Calculated properties

hexagonal LiZnSb (P63mc), (11-20) facet, 8.7 Å film | r²SCAN | EA: 3.2 eV
rhombohedral InAl2BSb4 (R3m), (11-20) facet, 6.3 Å film | r²SCAN (remark: doubtful: it includes the strain energy of another functional's geometry) | surface energy σ: 0.4 J m⁻²
matlockite-type PbFBr, (100) facet, 10.4 Å film | PBEsol | EA: 3.4 eV
trigonal Ru2Ir (P-3m1), (0001) facet, 19.7 Å film | PBEsol | surface energy σ: 3.2 J m⁻²
layered hexagonal AlN, (10-10) facet, 14.3 Å film | r²SCAN | calculated band gap: 2.3 eV; vs observed: bulk AlN (wurtzite, P63mc): band gap 6.28 eV (300 K)
hexagonal ordered Ge1.5Si1.5N4 (P-6), neutral nitrogen monovacancy (next to 2 Ge and 1 Si), 28-atom cell | PBEsol | calculated largest energy gap near the Fermi level: 1.223 eV | calculated electronic gap between occupied and empty levels: 0.000 eV
face-centered cubic Rh, (110) facet, 5.3 Å film | LDA | near-Fermi-level density of states (DOS, window half-width ≈ 0.2 eV): 2.315 states/eV per atom
monoclinic W2MoSi4Ge2 (C2) | PBEsol | Si–neighbour distance averaged over the 10 closest atoms: 2.642 Å | Ge–neighbour distance averaged over the 10 closest atoms: 2.652 Å
wurtzite InAs (P63mc), (11-20) facet, 8.7 Å film | LDA | calculated minimum direct band gap: 1.013 eV; vs observed: InAs (wurtzite, P63mc): band gap 0.44 eV (nanostructure, 300 K, polarized photocurrent spectroscopy)
hexagonal InGaO3 (P63/mmc) | PBEsol | unit-cell parameter a: 3.329 Å | c: 12.06 Å | volumetric mass density: 6.672 g cm⁻³ | average nearest-neighbor distance: 1.992 Å | shortest nearest-neighbor distance: 1.922 Å; vs observed: a = 3.31, c = 12.039 Å (diffraction)
fluorite-type BaF2, neutral barium monovacancy, 24-atom cell | PBEsol | calculated largest energy gap near the Fermi level: 6.948 eV | calculated electronic gap between occupied and empty levels: 0.000 eV; vs observed: undoped BaF2 (Fm-3m): band gap 10.6 eV (probably a direct gap, at 298 K, by two-photon absorption)
trigonal TaWS3Se (P3m1) | PBE+D3(BJ) | near-Fermi-level density of states (DOS, window half-width ≈ 0.4 eV): 0.357 states/eV per atom
rhombohedral GeSb2Se4 (R-3m), neutral interstitial germanium, under +1.5% of biaxial strain in the (0001) plane (on the ordered crystal's own axes), 28-atom cell | PBEsol | near-Fermi-level density of states (DOS, window half-width ≈ 0.4 eV): 0.413 states/eV per atom
monoclinic ordered Cd0.4Hg0.2Zn0.4Se0.8S0.2 (Cm) | PBEsol | formation enthalpy: -0.5 eV atom⁻¹
tetragonal TiNbO4 (I-4m2), (100) facet, 3.9 Å film | LDA (remark: doubtful: it includes the strain energy of another functional's geometry) | surface energy σ: 0.8 J m⁻²
wurtzite GeC, cobalt at the germanium position, 1 in 24 | r²SCAN | calculated largest energy gap near the Fermi level: 0.980 eV | calculated electronic gap between occupied and empty levels: 0.287 eV
monoclinic ordered SnS0.5Se1.5 (P2/m), antimony at the tin position (site 3 of 4), 12.5% Sb | HSE06 (remark: doubtful: the step to a band edge, which was taken from another method's bands, may not hold here) | calculated electronic gap between occupied and empty levels: 0.000 eV
CsI, film, in (001) orientation,, about 8 Å thick, with K for the outermost Cs | HSE03 | calculated band gap: 4.5 eV
orthorhombic Mg6GaSb (Pmm2), neutral magnesium monovacancy (site 4 of 4), 32-atom cell | r²SCAN | mean outward relaxation of the nearest neighbours around the defect: -0.055 Å | maximum host-atom displacement: 0.265 Å
orthorhombic RuCoNiSi6 (Imm2), (100) facet, 7.6 Å film | PBE | surface energy σ: 1.4 J m⁻²
cubic MnS2 (Pa-3), (001) facet, 5.5 Å film | LDA (remark: doubtful) | work function Φ: 4.5 eV
trigonal InGaAlAs3 (P3m1) | PBE (remark: doubtful: the gap is so narrow that the bands may be crossed or inverted) | calculated minimum direct band gap: 0.034 eV
CuAu-ordered AlGaN2 (P-4m2) | LDA | enthalpy of mixing ΔH_mix from the F-43m end members GaN and AlN: 1.301 meV/atom
triclinic ordered MoS1.5Te0.5 (P1), selenium at the tellurium position (site 1 of 2), 1 in 4 | PBE+D3(BJ) | unit-cell parameter a: 3.217 Å | unit cell dimension b: 5.546 Å | c: 12.97 Å | mean distance between the dopant and its 3 nearest neighbours: 2.532 Å | change in cell volume per atom: -1.357 %
Si3C (P3m1), (11-20) surface, 5.1 Å film | PBEsol | work function Φ: 5.2 eV
orthorhombic ordered GeTe0.5Se0.5 (Pmc21), isolated sheet, 2 layers | GLLB-SC (remark: doubtful: the cells may differ in a second way, such as a distortion that only some of them made, so their differences needn't come from the stated change) | hole effective mass (harmonic mean over directions): 0.216 m₀
monoclinic ordered TiSi0.5Ge0.5 (C2/m) | PET-MAD-S 1.6 (machine-learned potential) (remark: without LO-TO splitting) | top zone-centre optical mode: 367 cm-1
monoclinic Si3CO8 (C2), indium at the silicon position (site 2 of 2), 1 in 12 | PBE+D3(BJ) | net spin magnetisation per cell: 1 μ_B | largest atomic spin magnetic moment: 0.267 μ_B
tetragonal Cu2S (I41/amd) | LDA | near-Fermi-level density of states (DOS, window half-width ≈ 0.4 eV): 0.081 states/eV per atom
bcc W, (111) facet, 7.4 Å film | PBE | calculated band gap: 0.0 eV; vs observed: bulk W (Im-3m): band gap 0 eV (a metal, no gap)
trigonal Ba3HfTi2O9 (P-3m1) | PBE | direction-averaged optical dielectric constant: 5.873 | isotropically averaged refractive index n(λ → ∞): 2.423 | birefringence Δn (ne − no): -0.010
Al2PAs (P3m1), (11-20) surface, 11.8 Å film | r²SCAN | EA: 3.8 eV